Simulation summary

PET-OMat-S (machine-learned potential) gives Pt2GePb (#31) a formation energy of -0.31 eV per atom.

MACE-MPA-0 (machine-learned potential) gives KScPBr (R3m) a V/N of 27.5 Å3/atom.

PW91 gives WZ InP a V/N of 26.5 Å3/atom. In the lab, InP (F-43m) shows a volume of 25.41 Å³/atom (diffraction).

PBE+D3(BJ) predicts that a two-dimensional crystal of SnS2 (in-plane strain: +3%, biaxial) (remark: without LO-TO splitting) has a highest phonon wavenumber at q = 0 (without LO–TO splitting) of 338 cm-1.

r2SCAN+rVV10 gives cubic TiSrO3 (#221) a calculated band-gap energy of 2.27 eV. Measurements on it find a band gap of 3.2 eV (powder, photoelectrochemical photocurrent spectrum).

GFN1-xTB (tight binding) predicts that NbSSe (P-6m2) (-1.5% biaxial strain in the (0001) plane) has a calculated band-gap energy of 0.00 eV.

SevenNet-l3i5 (machine-learned potential) predicts that Pt6FeMn (#123) has a V/N of 14.8 Å3/atom.

PBE+D3(BJ) gives ordered AuAl0.5Ga0.5S0.5Se1.5 (#156) a density ρ of 6.902 g cm⁻³, an average distance from each atom to its closest neighbor of 2.542 Å, a unit-cell edge length a of 4.379 Å, a cell parameter along the c axis of 11.01 Å and an average distance from the Au site to its 4 nearest neighbors of 2.547 Å.

PBEsol predicts that Zn5S4Se (I-4m2) (+2.4% biaxial strain in the (001) plane) has a V/N of 20.2 Å3/atom.

PBE+D3(BJ) gives Sb4As3I3 (#12) ((001) in-plane biaxial strain of +1%) a unit-cell edge length a of 21.48 Å, a b lattice parameter of 4.063 Å, a cell parameter along the c axis of 6.850 Å, a density ρ of 6.076 g cm⁻³, an average distance from each atom to its closest neighbor of 2.809 Å and a shortest Sb–X distance (X in the first shell) of 2.809 Å.

PBEsol predicts that ReVSr2S6 (#225) (remark: without LO-TO splitting) has a highest phonon wavenumber at q = 0 (without LO–TO splitting) of 484 cm-1.

vdW-DF-cx predicts that W3MoSe8 (Pmm2) (+1.5% biaxial strain in the (010) plane) has a calculated E_g^dir of 1.140 eV.

PBEsol gives PbFCl-type SrFCl (under uniaxial strain of -1.5% in the [100] direction) an electron effective mass m* of 0.54 mₑ.

PBE+D3 predicts that AlBP2 (P3m1) has a formation energy of -0.24 eV per atom.

PBE predicts that Al4ZnNiMn2 (#47) (-4.5% biaxial strain parallel to (001), zero out-of-plane strain) has a D(E) averaged from about 0.2 eV below to about 0.2 eV above E_F of 0.385 states/eV per atom, a spin polarization near the Fermi level of -3.93 %, a maximum site-projected spin moment of 2.233 Bohr magnetons, an E_strained − E_unstrained of 55.06 meV per atom and a mean in-plane normal stress in the tension-positive convention of -16.30 GPa.

MACE-MPA-0 (machine-learned potential) gives zinc-blende Si0.5Ge0.5 (#216) a V/N of 21.7 Å3/atom.

LDA predicts that Sn4Si4C5Ge3 (Pm) (-0.75% biaxial strain in the (100) plane) has a D(E) averaged from about 0.4 eV below to about 0.4 eV above E_F of 0.139 states/eV per atom.

r²SCAN gives In5Ga3Te8 (C2) (+1.5% shear strain between [100] and [010]) an average distance from each atom to its closest neighbor of 2.773 Å, a shortest Te–X distance (X in the first shell) of 2.645 Å and a first-shell Te bond distance (max.) of 3.248 Å.

revPBE gives ordered Cs0.5Na0.5F (#166) ((0001) in-plane biaxial strain of +1%) an E_strained − E_unstrained of 0.539 meV per atom and a mean in-plane normal stress in the tension-positive convention of 0.390 GPa.

PBE gives ordered W0.25Mo0.75Se2 (#187) an electron effective mass m* of 0.58 mₑ.

PBEsol predicts that PbSe (Fm-3m) (at 4 GPa) has a V/N of 26.6 Å3/atom. Experiment gives PbSe (Fm-3m) at ambient pressure a volume of 28.67 Å³/atom (298 K, diffraction).

HSE06 gives ordered Mg0.5Zn0.5SiO3 (#15) a calculated band-gap energy of 5.98 eV.

PET-OMat-S (machine-learned potential) gives CsNiFeAs2 (I-4m2) a formation energy of -0.35 eV per atom.

r²SCAN predicts that ZrCaO3 (#8) ((010) in-plane biaxial strain of -0.8%) has a first-shell Zr bond distance (max.) of 2.273 Å and a strain along the (010) plane normal of 0.822 %.

HSE06 predicts that a two-dimensional crystal of BiCuCl4 has a calculated E_g^dir of 2.318 eV.

r²SCAN predicts that W6Mo (R-3) (+4.5% biaxial strain in the (0001) plane) has a strain along the (0001) plane normal of -2.932 %.

PBEsol gives BiAgLi2 (#225) a V/N of 18.1 Å3/atom. In experiments on BiAgLi2 (F-43m), the volume is 19.10 Å³/atom (diffraction).

MACE-MPA-0 (machine-learned potential) gives Be2YNbSi2 (P-3m1) (+2% biaxial strain in the (0001) plane) a V/N of 15.3 Å3/atom.

MACE-MPA-0 (machine-learned potential) predicts that ordered In0.75Ga0.25As (#25) has a compression modulus of 54 GPa.

r2SCAN+rVV10 predicts that HfSrO3 (#63) (remark: doubtful: it includes the strain energy of another functional's geometry) has an energy relative to the Pnma phase of 3.69 meV per atom.

MACE-MPA-0 (machine-learned potential) predicts that Sn4PbS5 (#139) (under uniaxial strain of -2% in the [110] direction) has a V/N of 25.2 Å3/atom.

PBEsol gives SnSi5C2Ge4 (Pm) (-1% biaxial strain in the (001) plane) a unit-cell edge length a of 7.330 Å, a b lattice parameter of 3.024 Å, a cell parameter along the c axis of 9.458 Å, a density ρ of 4.556 g cm⁻³, an average distance from each atom to its closest neighbor of 2.150 Å and a shortest Si–X distance (X in the first shell) of 1.851 Å.